r²SCAN predicts that antifluorite Mg2Si has a V/N of 21.2 A^3/atom. Experimentally, Mg2Si (Fm-3m) has a volume of 21.22 Å³/atom (diffraction).

r²SCAN+rVV10 predicts that Te2O3F2 [P-1] has a V/N of 14.2 A^3/atom.

r²SCAN gives Sr3Ge4P6 [P21/m] a V/N of 23.8 A^3/atom.

r²SCAN predicts that Cs3LiPb4 [Cmcm] has a V/N of 43.1 A^3/atom.

r²SCAN gives Ga2SiO5 [Pnnm] a V/N of 11.6 A^3/atom.

r²SCAN+rVV10 predicts that BaSeF [C2/m] has a V/N of 24.2 A^3/atom.

r²SCAN gives CuZn3InS5 [P1] a V/N of 20.2 A^3/atom.

PBEsol predicts that Heusler Cu2MnSn has a V/N of 14.3 A^3/atom. Experimentally, Cu2MnSn (Fm-3m) has a volume of 14.72 Å³/atom (diffraction).

r²SCAN predicts that PdAu [R-3m] has a V/N of 16.2 A^3/atom.

r²SCAN gives Mn2Ga3 [P-3m1] a V/N of 16.0 A^3/atom.

r²SCAN gives Ag3Ga [P-6m2] a V/N of 17.0 A^3/atom.

r²SCAN+rVV10 predicts that RbZnCl3 [Cmc2_1] has a V/N of 27.4 A^3/atom.

PBEsol gives B20 CrGe [P213] a V/N of 13.0 A^3/atom.

r²SCAN+U predicts that Mg3FeO4 [C2/m] has a V/N of 9.6 A^3/atom.

r²SCAN gives CeRuGe5 [C2/m] a V/N of 19.6 A^3/atom.

r²SCAN predicts that YMgCu4 [F-43m] has a V/N of 15.3 A^3/atom.

r²SCAN+U predicts that spiroffite (Mn2Te3O8) has a V/N of 15.9 A^3/atom. As measured, it has a volume of 15.67 Å³/atom (diffraction).

r²SCAN predicts that antiperovskite Ca3AuN has a V/N of 22.2 A^3/atom. As measured, it has a volume of 22.42 Å³/atom (diffraction).

r²SCAN gives AuSiP [R3m] a V/N of 20.3 A^3/atom.

r²SCAN gives SrNiH6 [R-3m] a V/N of 9.4 A^3/atom.

r²SCAN gives TaMnCo4 [F-43m] a V/N of 12.3 A^3/atom.

r²SCAN+rVV10 gives PbTi(BO3)2 [R-3] a V/N of 11.3 A^3/atom.

HSE06 predicts that V6O13 [C2/m] has a V/N of 11.4 A^3/atom. As measured, V6O13 (C2/m) has a volume of 11.49 Å³/atom (diffraction).

r²SCAN+rVV10 gives pyrochlore Y2V2O7 a V/N of 11.3 A^3/atom.